Computed values

hexagonal NdPO4 by r2SCAN meta-GGA => calculated density 4.26 g/cm^3, energy above the convex hull of competing phases 34 meV per atom [observed: NdPO4 (monazite, P21/c): density = 5.43 g/cm³ (natural mineral, calculated from cell)]
hexagonal Al1 N1 [P6_3/mmc], gap: G0W0 by the Bethe-Salpeter equation (on r²SCAN's bands) => BSE binding energy of the lowest singlet exciton 0.182 eV, splitting between the lowest singlet and the lowest bright exciton 0.000 meV, singlet–triplet energy gap ΔEST 16.7 meV [observed: Al1 N1 (wurtzite, P63mc): exciton binding energy = 57 meV]
hexagonal Al1 As2 Hf3 Mo3 [P-62m] by r2SCAN meta-GGA => cell volume per atom 17.0 Å3/atom
orthorhombic K2 O3 Sn1 [Cmc2_1] by r2SCAN meta-GGA => largest squared coupling factor of the longitudinal thickness mode 3.6 %, maximum longitudinal piezoelectric strain coefficient 14.0 pC/N, maximum longitudinal piezoelectric stress coefficient 0.46 C m⁻², max. clamped-film piezoelectric constant e31,f 0.69 C m⁻², g33,max 176.4 mV m/N, largest ratio of the squared effective piezoelectric coefficient e31,f to the absolute permittivity 5.4 GPa
orthorhombic Au1 K1 S1 [Cmcm] by r2SCAN meta-GGA => calculated density 5.38 g/cm^3, energy above the convex hull of competing phases -20 meV per atom, E_coh 3.29 eV per atom
cubic Li1 Sb1 Sn1 [F-43m], wavelength: 250, thickness: 10 by r2SCAN meta-GGA => lowest principal plasma energy 2.91 eV, lowest plasmon energy 4.69 eV, width of the transparency window above the lowest plasmon 0.00 eV, reflectance at 250 nm 22 %, −ε1/ε2 at 250 nm 0.00, lightness index L* 95
tetragonal In2 Mg1 Pd4 Si1 [P4/mmm] by r2SCAN meta-GGA => E_f -0.58 eV per atom
rhombohedral Be2 Li1 O2 [R-3m] by r²SCAN+rVV10 => cell volume per atom 8.1 Å3/atom
monoclinic Al2 Ba3 Te6 [C2/c] by r²SCAN+rVV10 => calculated density 5.04 g/cm^3, energy above the convex hull of competing phases 28 meV per atom, E_coh 4.07 eV per atom
monoclinic Hg2 Lu1 Na1 O4 [P2/c] by r2SCAN meta-GGA => net magnetic moment μ 0.00 μ_B/atom
orthorhombic Pb1 S3 Zr1 [Pnma] by HSE06 hybrid DFT => calculated Eg 1.89 eV
monoclinic B2 Be1 O6 Th1 [P2_1/c], non-spin-polarized by r2SCAN meta-GGA => calculated density 6.22 g/cm^3, E_coh 6.96 eV per atom
cubic Ba2 O6 Ta1 Y1 [Fm-3m] by r2SCAN meta-GGA => clamped-ion dielectric permittivity ε(∞) 4.27
monoclinic Br4 N1 Nb1 Pb1 [C2] by r²SCAN+rVV10 => cell volume per atom 26.6 Å3/atom
rhombohedral Cd1 Fe8 Zr3 [R3m] by r²SCAN, from the Fermi surface => mean plasma energy ħω_p 2.53 eV
MgZn2O3 [Cmc21] by HSE06 hybrid DFT => calculated direct band gap 3.41 eV, calculated density 4.73 g/cm^3, energy above the convex hull of competing phases 25 meV per atom [observed: MgZn2O3 (alloy, P63mc): band gap = 3.99 eV (film, optical transmission)]
rhombohedral Ag1 Br2 K1 [R-3m] by r2SCAN meta-GGA => calculated density 4.35 g/cm^3, energy above the convex hull of competing phases 33 meV per atom
Cr3Si-type Nb3Si by linear response in PBEsol => electron-phonon coupling constant λ 1.47
antifluorite Na2O, gap: G0W0 by the Bethe-Salpeter equation (on r²SCAN's bands, from G0W0's gap) => calculated excitation energy of the lowest bright exciton (using the G0W0 quasiparticle gap) 3.90 eV
monoclinic Cl1 Lu1 O3 Ti1 [C2/m] by HSE06 hybrid DFT => calculated Eg 4.80 eV
orthorhombic Ge3 Tc2 Th3 [Cmcm] by r2SCAN meta-GGA => net magnetic moment μ 0.00 μ_B/atom
hexagonal B1 Be1 Ti1 [P6_3/mmc], non-spin-polarized by r2SCAN meta-GGA => E_f -0.59 eV per atom
orthorhombic B3 C1 Sc4 [Cmcm] by r2SCAN meta-GGA (remark: the magnetic order is undecided) => maximum on-site magnetic moment 0.20 Bohr magnetons, Js 0.05 T, unsigned degree of spin polarisation at EF 20 %, lowest energy among non-FM spin configurations, referenced to FM 0.0 meV per magnetic atom
orthorhombic K2 P2 Pt1 [Cmcm] by r²SCAN+rVV10 => calculated density 4.33 g/cm^3, E_coh 3.64 eV per atom
monoclinic As1 O4 Sb1 [P2_1/m] by r²SCAN+D4 => cell volume per atom 14.8 Å3/atom [observed: volume = 14.65 Å³/atom (diffraction)]
Cs6PtTe2 [P-62m] by r²SCAN+rVV10 => wavenumber of the softest optical phonon 28 cm-1, highest optical phonon frequency for q → 0 including the nonanalytic term 106 cm-1
AcAuHg [P-6m2] by DFT (PBE) => E_f -0.68 eV per atom
tetragonal Ba1 Ir2 P2 [I4/mmm] by phonons alone in r²SCAN, at 300 K => electron MFP at 300 K from r²SCAN 4.4 nm
cubic Pb3 Th1 [Pm-3m] by r²SCAN+rVV10 => E_f -0.34 eV per atom
tetragonal In3 Li2 [P4/nmm] by r2SCAN meta-GGA => E_f -0.28 eV per atom
tetragonal Ba3 Hg3 Tb1 Tl1 [P4mm] by r2SCAN meta-GGA (remark: 4f levels left out) => calculated Eg 0.00 eV
hexagonal As1 Lu1 Ni1 [P-62m] by a learned potential, at 300 K with vibrations, on a structure that the potential relaxed and DFT didn't => volume at 300 K from a machine-learned potential including vibrational effects 16.64 Å3/atom